DFT results

The (001) facet of zirconium titanium oxide (ZrTiO4) (I41/a, tetragonal) (10.4 Å film) was studied in PBEsol, where its calculated minimum direct band gap equals 3.176 eV. As measured, bulk ZrTiO4 (alloy, Pbcn) has a band gap of 3.65 eV (diffuse reflectance at room temperature).
A 2D sheet of tetragonal BiOI (3 layers) was studied in PBE+D3, where its calculated minimum direct band gap equals 1.869 eV. As measured, bulk BiOI (P4/nmm) has a smallest direct gap of 1.94 eV (298 K, optical absorption).